When Ca<sub>2</sub>MnCoO<sub>6</sub> [P4/mmm, tetragonal] is calculated with PET-OMat-S (machine-learned potential), the atomic volume is 10.9 Å³/atom.
When Ti<sub>2</sub>CrMnO<sub>6</sub> [P1, triclinic] is calculated with PBE+U, the atomic volume is 11.2 Å³/atom.
When VTaCSi [R3m, rhombohedral] (+2.4% biaxial strain in the (0001) plane) is calculated with AM05, the atomic volume is 12.8 Å³/atom.
We ran GFN1-xTB (tight binding) on Al3P2As [P-3m1] and found that its atomic volume is 17.0 Å³/atom.
We ran WC on Fe<sub>2</sub>Ni [I4/mmm, tetragonal] (at 3 GPa) and found that its atomic volume is 10.8 Å³/atom.
We ran PET-OMat-S (machine-learned potential) on WMoMnB<sub>2</sub> [Cmmm, orthorhombic] (-2.25% biaxial strain in the (001) plane) and found that its atomic volume is 10.4 Å³/atom.
We ran PBE on zircon-type lutetium phosphate and found that its atomic volume is 11.8 Å³/atom. Measurements on LuPO4 (I41/amd) find a volume of 11.44 Å³/atom (298 K, diffraction).
When FeIr<sub>6</sub>Au [P4/mmm, tetragonal] is calculated with PBE, the atomic volume is 14.6 Å³/atom.
When Y<sub>2</sub>InGaO<sub>6</sub> [P-6m2, hexagonal] (+2% uniaxial strain along [1-100]) is calculated with PET-OMat-S+D3(BJ) (machine-learned potential), the atomic volume is 13.5 Å³/atom.
We ran PBE+D3(BJ) on Mo<sub>2</sub>S<sub>3</sub>Te [P3m1, trigonal] (-0.75% uniaxial strain along [0001]) and found that its atomic volume is 18.6 Å³/atom.
We ran EAM (force field) on Fe2Pt3 [I4/mmm] and found that its atomic volume is 13.2 Å³/atom.
When MnSeTe [P2<sub>1</sub>/c, monoclinic] (+1.2% uniaxial strain along [001]) is calculated with PET-OMat-S (machine-learned potential), the atomic volume is 19.2 Å³/atom.
When hafnium tetrachloride (HfCl<sub>4</sub>) [P2/c, monoclinic] (-2% uniaxial strain along [001]) is calculated with PBE+D3(BJ), the atomic volume is 27.1 Å³/atom. As measured, unstrained HfCl4 (P2/c) has a volume of 27.35 Å³/atom (diffraction).
When AgCu<sub>3</sub>Ni<sub>2</sub>Sn<sub>2</sub> [Amm2, orthorhombic] (at 4 GPa) is calculated with PBE, the atomic volume is 14.4 Å³/atom.
We ran SCAN on rocksalt gallium nitride (at 10 GPa) and found that its atomic volume is 9.1 Å³/atom. As measured, GaN (P63mc) at ambient pressure has a volume of 11.52 Å³/atom (diffraction).
We ran PET-OMat-S (machine-learned potential) on Fe<sub>3</sub>CoNi [Fmm2, orthorhombic] and found that its atomic volume is 11.4 Å³/atom.